MACE-MPA-0 (a learned potential that was trained on PBE), at its own relaxed structure and not DFT's run on sodium triborate (space group P21/c) finished: heat of formation = -2.36 eV/atom [experimental value: formation enthalpy -2299.1 kJ/mol (monoclinic, 298 K)]
rev-vdW-DF2 run on Ag2GeS3 (space group Cmc21) finished: calculated Eg (direct) = 0.53 eV [experimental value: smallest direct gap 2.13 eV (powder, UV-vis diffuse reflectance)]
DFT (LDA) run on BaMn2P2 (space group I4/mmm) finished: unit-cell edge length a = 3.737 Å, cell parameter along the c axis = 12.357 Å [experimental value: a = 4.037, c = 13.061 Å (diffraction)]
PBE0 run on Ba4B11O20F (space group Cmc21) finished: atomic volume = 12.2 Å3/atom [experimental value: volume 12.04 Å³/atom (296 K, diffraction)]